Simulation summary

Q: What does r2SCAN+rVV10 give for Sn3Te2Se (Cm)?
A: The average volume per atom is 30.2 Å³/atom.

Q: What does r2SCAN give for Fe3 Pt1 (Pm-3n)?
A: The magnetic moment is 2.33 μB/atom.
Experimentally, Fe0.75Pt0.25 (Pm-3m) has a saturation moment per atom of 2.15 μB.